Simulation summary

Task: estimate the PET-MAD-S 1.6 (machine-learned potential) result for InTiHfN in #164.
Answer: mean atomic volume 16 A^3/atom

Q: What does HSE06 give for substitutional iridium on the palladium site (Ir_Pd) in pyrite-type PdN2 (site fraction 1/16) (remark: doubtful: it includes the strain energy of another functional's geometry)?
A: The substitution energy is 0.8 eV.

Task: estimate the WC result for AlZn2Ba in #160.
Answer: DOS near EF (about ±0.4 eV) 0.630 states/eV per atom

Q: What does HSE06 give for AgRhSr4(110) in #15 (film 14.3 angstroms in thickness) (remark: doubtful: it includes the strain energy of another functional's geometry)?
A: The γ_surf is 0.4 J m⁻².

Q: What does HSE06 give for MgB4(001) in #62 (film 7.4 angstroms in thickness)?
A: The theoretical lowest direct bandgap is 1.106 eV.

Task: estimate the HSE06 result for a neutral missing hafnium atom (v_Hf) (site 1 of 2) in Ta2Hf3C5 in #12 (30-atom cell, μi = μi(pure element)) (remark: doubtful: it includes the strain energy of another functional's geometry).
Answer: defect formation enthalpy ΔHf 6.9 eV

Task: estimate the LDA result for a sheet of W2SeTe3 in P2/m (2 layers).
Answer: E_vac − E_CBM 3.8 eV

Q: What does HSE06 give for CdPb2SeTe2(110) in #12 (film 8.3 angstroms in thickness)?
A: The theoretical lowest direct bandgap is 1.929 eV.

Q: What does MACE-MPA-0+D3(BJ) (machine-learned potential) give for W substituting for Si (site 4 of 5) in 15R-SiC in R3m (1 in 35)?
A: The substitution energy is 3.5 eV.

Task: estimate the PBEsol result for substitutional arsenic on the germanium site (As_Ge) (5-fold site) in Au4MgBa2Ge3 in #21 (site fraction 1/9).
Answer: substitution energy -0.2 eV

Q: What does PBEsol give for Ni4PdCo in #65?
A: The speed of sound (longitudinal, polycrystalline) is 6.060 km/s, the aggregate shear-wave velocity VS is 3.251 km/s and the Debye temperature from elastic constants is 483.5 K.

Task: estimate the r2SCAN+D3(BJ) result for O substituting for H (12-fold site) in Ba2H3Br in P-3m1 (8.33% O) (remark: doubtful: the moment doesn't fit the electron count, so bands are partly filled on this k-mesh).
Answer: total spin moment per cell 0.556 μB and maximum local spin moment 0.095 μB

Task: estimate the r2SCAN+rVV10 result for substitutional vanadium on the molybdenum site (14-fold site) in Co3Mo4 in #191 (with 6.25% vanadium).
Answer: DOS near EF (about ±0.4 eV) 0.985 states/eV per atom

Q: What does HSE06 give for fischesserite AuAg3Se2?
A: The theoretical max. energy gap near EF is 0.923 eV and the theoretical gap between the highest occupied and lowest unoccupied levels is 0.923 eV.
Experiment gives it a band gap of 0.9 eV (powder, diffuse reflectance).

Task: estimate the rev-vdW-DF2 result for CoCl3 in #148.
Answer: mean atomic volume 20 A^3/atom

Q: What does r2SCAN give for substitutional silver on the ruthenium site (Ag_Ru) in NiRhRuTa in #47 (site fraction 1/8)?
A: The lattice constant a is 3.688 Å, the b lattice parameter is 3.843 Å, the lattice parameter c is 3.891 Å, the average distance from the dopant site to its 12 nearest neighbors is 2.735 Å and the per-atom volume change ΔV/V0 is 0.673 %.

Q: What does HSE06 give for LiNbO2 in P63/mmc?
A: The theoretical max. energy gap near EF is 2.678 eV and the theoretical gap between the highest occupied and lowest unoccupied levels is 2.446 eV.

Q: What does r2SCAN give for Rh2In5 in C2/m?
A: The enthalpy of formation is -0.4 eV/atom.

Task: estimate the HISS result for a slab model of the (110) surface of GaNiSc2 (roughly 9 angstroms thick, using the ordered phase's crystallographic axes, outermost nickel atoms replaced by palladium).
Answer: theoretical energy band gap 0.0 eV

Q: What does HISS give for AlFe5Mn2(100) in #139 (film 9.7 angstroms in thickness)?
A: The theoretical energy band gap is 0.0 eV.

Task: estimate the HSE06 result for a neutral Br vacancy in a sheet of H3OBr (35-atom cell) (remark: doubtful).
Answer: ionization potential 4.4 eV

Task: estimate the HSEsol result for Au3O4 in #14.
Answer: DOS near EF (about ±0.4 eV) 0.293 states/eV per atom

Task: estimate the HISS result for Zn6Ni5Mn(001) in #71 (film 16.9 angstroms in thickness).
Answer: DOS near EF (about ±0.2 eV) 0.234 states/eV per atom, spin polarization P close to the Fermi level -10.23 % and maximum local spin moment 4.210 μB

Task: estimate the r2SCAN result for Sc3Te2S2 in #12.
Answer: DOS near EF (about ±0.2 eV) 0.307 states/eV per atom